Computed values

PET-OMAD-S (machine-learned potential) gives MgCdBeZnS4 (space group I-4) (remark: without LO-TO splitting) a highest zone-center phonon of 502 cm⁻¹.
MACE-MPA-0 (machine-learned potential) predicts that cubic Lu2Si2O7 (lutetium pyrosilicate) (space group Fd-3m) (remark: without LO-TO splitting) has a highest zone-center phonon of 794 cm⁻¹.
r²SCAN+rVV10 predicts that orthorhombic MoW3S8 (space group Imm2) (P = 4 GPa) (remark: doubtful) has an electron effective mass of 0.51 electron masses.
WC gives hexagonal Cu3Mg2Ge (space group P6_3/mmc) a density of states within about 0.4 eV of the Fermi level of 0.232 states/eV per atom.
WC gives cubic GaNi2Mg (space group Fm-3m) (constrained to the MgPd2Ga lattice) a density of states within about 0.2 eV of the Fermi level of 0.726 states/eV per atom, a mean Fermi velocity of 4.688 10⁵ m/s and a largest spin moment on one atom of 0.000 μB.
PET-OMat-S (machine-learned potential) gives tetragonal Pd9Fe2Hf (space group P4/mmm) a bulk modulus of 165 GPa.
HSE predicts that ZnGaAlSe3Te (space group P1) has a calculated band gap of 2.53 eV.
r²SCAN predicts that tetragonal Be3Cd2O5 (space group I-4m2) has a volume of 9.9 Å³ per atom.
r²SCAN gives GaSc3N4 (space group Imm2) an electron effective mass of 0.56 electron masses.
r²SCAN gives orthorhombic Co2IrRu3Nb2 (space group Pmm2) (P = 5 GPa) a volume of 13.5 Å³ per atom.
r²SCAN predicts that rhombohedral Al2GaInSb4 (space group R3m) has a hole mass (harmonic mean over directions) of 0.112 m_e.
PBEsol+DMFT gives tetragonal Pt7MnSi2 (space group I4/mmm) (ε_[001] = -1%, uniaxial) a calculated band gap of 0.00 eV.
r²SCAN gives trigonal In5BP3Sb3 (space group P3m1) a density of 5.153 g/cm³, a mean distance to the nearest neighbour of 2.530 Å, a lattice constant a of 4.286 Å, a lattice constant c of 21.13 Å and a mean distance from the B site to its 4 nearest neighbours of 2.382 Å.
r²SCAN gives Heusler Rh2MnSi a density of states within about 0.2 eV of the Fermi level of 0.291 states/eV per atom, a mean Fermi velocity of 5.537 10⁵ m/s, a spin polarisation near the Fermi level of 71.55 %, a shear modulus (Hill average) of 73.18 GPa, a Young's modulus (Hill average) of 198.3 GPa and an elastic constant C11 of 285.8 GPa.
vdW-DF-C09 gives hexagonal Co2Cu3Mo (space group P-6m2) a density of states within about 0.2 eV of the Fermi level of 1.035 states/eV per atom, a spin polarisation near the Fermi level of -47.09 % and a largest spin moment on one atom of 1.556 μB.
GGA-PBEsol gives Mg4BC (space group P-3m1) (P-3m1 order with 0% unlike pairs) a formation energy of 0.28 eV per atom.
r²SCAN gives tetragonal InScY2Sb4 (space group I-4m2) a formation energy of -0.89 eV per atom.
GGA-PBEsol gives tetragonal Li4EuP3 (space group P4/mmm) a lowest optical phonon at the zone centre (negative if imaginary) of 88.97 cm⁻¹.
GGA-PBEsol gives rock-salt YAs (space group Fm-3m) a volume of 23.8 Å³ per atom. In experiments on it, the volume is 24.21 Å³/atom (diffraction).
GGA-PBEsol predicts that hexagonal CdHf3C2 (space group P6_3/mmc) has a formation energy of -0.79 eV per atom.
r²SCAN predicts that orthorhombic ZnIr2YLa (space group Pmmn) (P = 3 GPa) has a lattice constant a of 5.857 Å, a lattice constant b of 8.383 Å, a lattice constant c of 8.348 Å, a density of 10.98 g/cm³, a mean distance to the nearest neighbour of 2.712 Å and a shortest distance from Ir to its first shell of neighbours of 2.536 Å.
HSEsol gives triclinic SnTa2Si3C6 (space group P1) (constrained to the Ge2SnSi3C6 lattice) a density of states within about 0.4 eV of the Fermi level of 0.172 states/eV per atom.
MACE-MPA-0 (machine-learned potential) predicts that orthorhombic Sn2NiPd4In (space group Amm2) has a formation energy of -0.42 eV per atom.
GGA-PBEsol predicts that trigonal SnGaO3 (space group P-31m) (constrained to the AlSnO3 lattice) has a hole mass (harmonic mean over directions) of 0.778 m_e, a shear modulus (Hill average) of 32.38 GPa, a Young's modulus (Hill average) of 89.82 GPa, an elastic constant C11 of 240.5 GPa and an elastic constant C12 of 112.6 GPa.
BEEF-vdW predicts that Cr2MoSe4Te2 (space group P3m1) (remark: not the ground state; doubtful) has a volume of 23.2 Å³ per atom.
HSE gives rhombohedral CuLi4Br5 (space group R3m) (ε_[11-20] = +2%, uniaxial) a volume of 24.8 Å³ per atom.
GGA-PBEsol gives orthorhombic Ti2LaLiO6 (space group Amm2) an electron effective mass of 1.05 electron masses.
r²SCAN predicts that a nanosheet of Sb4SSeTe4 (uniaxial ε = +1% along the shortest lattice translation) has a hole mass (harmonic mean over directions) of 0.293 m_e, an energy relative to the unstrained cell of 0.523 meV/atom and a uniaxial stress, positive in tension of 0.545 N/m.
WC predicts that tetragonal Bi2NiO6 (space group P4_2/mnm) (FM state) (remark: doubtful: it includes the strain energy of another functional's geometry) has a formation energy of -0.79 eV per atom.
r²SCAN predicts that D019 InNi3 (P = 16 GPa) has a density of states within about 0.2 eV of the Fermi level of 0.806 states/eV per atom, a spin polarisation near the Fermi level of -64.20 % and a largest spin moment on one atom of 0.302 μB.
BEEF-vdW gives tetragonal CuAg3Co3Rh (space group P-4m2) (remark: doubtful: it includes the strain energy of another functional's geometry) a formation energy of 0.39 eV per atom.
HSE gives a nanosheet of Sn4Se3Te (+2.25% in-plane biaxial strain) a mean distance to the nearest neighbour of 2.730 Å, a height between the outermost atoms of 2.921 Å, a shortest distance from Te to its first shell of neighbours of 2.899 Å and a longest distance from Te to its first shell of neighbours of 3.533 Å.